Formula & Space group & Case & lab value & Theory & Remark & Result \\
\hline
Pt2SSe3 & P3m1, No. 156 & - & - & PBE+D3(BJ) & - & lattice constant a 3.724 Å; lattice constant c 9.542 Å; density 9.549 g/cm³; mean distance to the nearest neighbour 2.489 Å; shortest distance from Pt to its first shell of neighbours 2.444 Å; longest distance from Pt to its first shell of neighbours 2.515 Å \\
MoSiC2 & P3m1 & +3% uniaxial strain along [0001] & - & PET-OMat-S (machine-learned potential) & - & energy relative to the unstrained cell 10.28 meV/atom; uniaxial stress, positive in tension 10.22 GPa \\
K3TaO8 & I-42m, No. 121 & (001) plane strained biaxially by -1.5% & - & DFT (r2SCAN) & - & calculated smallest direct gap 4.092 eV \\
matlockite-type BaFI & P4/nmm & - & volume 28.74 Å³/atom (diffraction) & PBE+D3(BJ) & - & volume 28.8 Å³ per atom \\
AgMnW2O8 & C2/c, No. 15 & - & - & DFT (r2SCAN) & - & largest spin moment on one atom 3.800 μB \\
2H-WSe2 & - & - & volume 20.15 Å³/atom (diffraction) & DFT-LDA & - & volume 19.5 Å³ per atom \\
Ba2ZrSnO6 & P4/mmm, No. 123 & uniaxially strained by -1% along [001] & - & DFT (PBEsol) & - & lattice constant a 4.184 Å; lattice constant c 8.196 Å; density 6.719 g/cm³; mean distance to the nearest neighbour 2.235 Å; shortest distance from Zr to its first shell of neighbours 2.068 Å; longest distance from Zr to its first shell of neighbours 2.092 Å \\
Ca2CrReO6 & Fm-3m, No. 225 & same cell size and shape as Sr2CrReO6 & - & revTPSS & doubtful & magnetic moment 0.10 μB per atom \\
SnSi5 & P3m1, No. 156 & - & - & DFT (r2SCAN) & - & lowest optical phonon at the zone centre (negative if imaginary) 71.86 cm⁻¹ \\
PbTi2ZrO6 & P4/mmm, No. 123 & - & - & DFT (PBE) & - & density of states within about 0.2 eV of the Fermi level 0.629 states/eV per atom; spin polarisation near the Fermi level 40.26 %; largest spin moment on one atom 0.327 μB \\
MoVS4 & P-6m2, No. 187 & [1-100] axis strained by +2%, remaining dimensions unchanged & - & PBE+D3(BJ) & - & density of states within about 0.2 eV of the Fermi level 0.301 states/eV per atom; spin polarisation near the Fermi level -43.08 %; largest spin moment on one atom 0.723 μB; energy relative to the unstrained cell 4.094 meV/atom; uniaxial stress, positive in tension 3.977 GPa \\
wurtzite ZnS & P63mc & - & volume 19.81 Å³/atom (diffraction) & revPBE & - & volume 20.6 Å³ per atom \\